DFT results

At the hybrid DFT (HSE06) level, Gd8V7O24 in P-1 shows a theoretical energy gap of 1.72 eV.
At the DFT (r2SCAN) level, the (111) facet of europium erbium ruthenium hydride EuErRuH$_{6}$ in F$\bar{4}$3m shows a r2SCAN-calculated energy of nondissociative adsorption of H$_{2}$ of -0.16 eV.
At the r2SCAN+rVV10 level, Ca$_{3}$C$_{12}$BrF in P3m1 shows a volumetric mass density of 2.79 g/cm³, a signed distance to the hull of all other phases (positive above) of 72 meV per atom, an atomization energy per atom of 6.58 eV atom⁻¹ and a DOS at the Fermi level of 0.17 per eV per atom.
At the r2SCAN+rVV10 level, the (152) facet of Al$_{4}$Sb$_{2}$Te$_{3}$ in Imm2 shows a surface energy per unit area of 0.63 J/m2.
According to DFT (r2SCAN), Sc$_{2}$HfGa intermetallic in P$\bar{3}$m1 has a volumetric mass density of 6.74 g/cm³, a signed distance to the hull of all other phases (positive above) of 58 meV per atom, an atomization energy per atom of 4.66 eV atom⁻¹ and a DOS at the Fermi level of 0.86 per eV per atom.
At the r2SCAN+U level, VO$_{2}$(B) shows a volume of 11.4 Å³/atom. As measured, VO2 (C2/m) has a volume of 11.42 Å³/atom (diffraction).
At the r2SCAN+rVV10 level, the molybdenum rhenium osmium arsenide MoRe$_{16}$OsAs$_{42}$ in Cm shows a volume of 16.9 Å³/atom.
At the DFT (r2SCAN) level, CsLa$_{8}$Zn$_{4}$Si$_{3}$AsO$_{9}$ in P2$_{1}$/m shows an incompressibility of 81 GPa.
At the DFT (r2SCAN) level, the (321) facet of Ba$_{4}$As$_{2}$Te in I$\bar{4}$2d shows a surface energy per unit area of 0.52 J/m2.
According to r2SCAN+U, the calcium iron aluminum oxide Ca$_{2}$FeAlO$_{5}$ in Pmc2$_{1}$ has a volumetric mass density of 3.85 g/cm³ and a signed distance to the hull of all other phases (positive above) of 21 meV per atom. When Ca2FeAlO5 (Ima2) is measured, the density is 3.77 g/cm³ (printed as relative density).
According to hybrid DFT (HSE06), Al$_{17}$O$_{24}$(AsO$_{4}$) in R3 has a theoretical energy gap of 2.55 eV.
At the hybrid DFT (HSE06) level, Hg$_{2}$Cd$_{3}$SeS$_{4}$ in I$\bar{4}$m2 shows a theoretical direct gap E$_{g}$^dir of 1.04 eV.